Calculated properties

1. IrMnBaAs2 [I-4m2], (100) surface, 3.9 Å film: optB86b-vdW+SOC (remark: not the ground state) WF 4.10 eV
2. CrTa2 [I4/mmm], (001) surface, 14.5 Å film: r²SCAN WF 4.17 eV
3. Ta2Te3 [C2/m], free-standing 2D crystal, 1 layer: HSE06+D3(BJ) WF 4.80 eV
4. Te2As2Se, Bi(Te) center in a sheet, 1 in 24: GGA-PBEsol (remark: doubtful) WF 4.92 eV
5. Ti2HfSi2 [P4/mbm], (101) surface, 9.0 Å film: r²SCAN WF 3.68 eV
6. Au6RhZr2 [C2/m], (001) surface, 18.7 Å film: vdW-DF2 WF 4.59 eV
7. Al4Ag2La3 [C2/m], (110) surface, 8.5 Å film: MS0 WF 3.22 eV
8. tellurium (Te) [Pm-3m], (001) surface, 6.5 Å film: LDA WF 4.88 eV; vs lab value: Te (P3121): work function = 4.95 eV